Computed values

Calculations on Ba2FeVO6 (Pmm2) (under biaxial strain of -4.5% in the (100) plane) with DFT (PBEsol) yield a theoretical band gap of 0.00 eV.
Calculations on InGa5N6 (Cm) (+2% biaxial strain in the (001) plane, other dimensions held) with DFT (PBE) yield a theoretical band gap of 0.90 eV.
Calculations on HfVSi4 (Amm2) (strained +2.25% in shear between [100] and [010]) with DFT (PBE) yield a theoretical band gap of 0.00 eV.
In the lab, GaAlO3 (alloy, R-3c) shows a band gap of 6.45 eV (film, XPS energy-loss onset). Calculations on GaAlO3 (Pmn2_1) (under biaxial strain of +1% in the (001) plane, other dimensions fixed) with DFT (PBE) yield a theoretical band gap of 2.26 eV.
When unstrained TiO2 (anatase, I41/amd) is measured, the band gap is 3.2 eV (bulk). Calculations on anatase TiO2 (I41/amd) (+3% biaxial strain in the (001) plane) with LDA (VWN) yield a theoretical band gap of 1.79 eV.
With DFT (PBE), we obtain for Ge2ZrTiO6 (Fm-3m) a theoretical band gap of 1.63 eV.
With HSE06@PBE, we obtain for SnBr4 (P21/c) a theoretical band gap of 3.69 eV.
When unstrained Mg3As2 (cubic, Ia-3) is measured, the band gap is 2.6 eV. With DFT (PBEsol), we obtain for trimagnesium diarsenide (Mg3As2) (Pn-3m) (under biaxial strain of +1.6% in the (001) plane) a theoretical band gap of 0.41 eV.
Calculations on Sr2ZrTiO6 (P4/mmm) with mBJ yield a theoretical band gap of 2.74 eV.
Experiment gives Mn2SeTe (alloy, P63mc) a band gap of 2.7 eV (film, UV-visible optical transmission). Calculations on Mn2SeTe (P2/m) (+3% uniaxial strain along [001]) with PBEsol+U yield a theoretical band gap of 0.39 eV.
Measurements on Mg0.25Zn0.75O (alloy, wurtzite, P63mc) find a band gap of 3.8 eV (film, 300 K, optical absorption). Calculations on MgZn3O4 (I-42m) with PBE0@PBE yield a theoretical band gap of 3.84 eV.
Calculations on ZnGeO2 (Cmc2_1) (using the SnGeO2 cell parameters) with HSE06@PBE yield a theoretical band gap of 1.69 eV.
With PBE0@PBE, we obtain for CsTlPb2F6 (R3) (under biaxial strain of -0.5% in the (0001) plane) a theoretical band gap of 5.23 eV.
Calculations on PtPdTe2Se2 (Pm) with LAK yield a theoretical band gap of 0.00 eV.
With rVV10, we obtain for PtCdSb3 (I4mm) a theoretical band gap of 0.00 eV.
Calculations on WHfSe4 (P-6m2) with HSE06 hybrid DFT yield a theoretical band gap of 0.00 eV.
Calculations on Ga5AlAs6 (Cm) with DFT-LDA yield a theoretical band gap of 0.36 eV.
Experiment gives unstrained Mg2SiO4 (forsterite, Pnma) a band gap of 8.7 eV (300 K, normal-incidence specular reflectance). Calculations on dimagnesium silicate (Mg2SiO4) (P-3m1) (under biaxial strain of +1.5% in the (10-10) plane) with HSE06+D3(BJ) yield a theoretical band gap of 6.41 eV.
With PBEsol+D3(BJ), we obtain for ScGaO3 (R32) (at 16 gigapascals) a theoretical band gap of 4.37 eV.
Calculations on SrCaTi2O6 (I-42m) (at 6 gigapascals) with HSEsol yield a theoretical band gap of 3.72 eV.
With DFT-LDA, we obtain for ScGaAl2As4 (I4/mmm) (using the ScInAl2As4 cell parameters) a theoretical band gap of 0.00 eV.
With GW (G₀W₀@PBE), we obtain for zinc silicon nitride (ZnSiN2) (P3m1) (+2% axial strain in the [0001] direction) a theoretical band gap of 1.63 eV.
Calculations on ZrTiSi4 (Amm2) (under biaxial strain of +1% in the (001) plane, other dimensions fixed) with DFT (PBEsol) yield a theoretical band gap of 0.00 eV.
With HSE06@PBE, we obtain for KAg2AsO4 (I-42m) a theoretical band gap of 1.73 eV.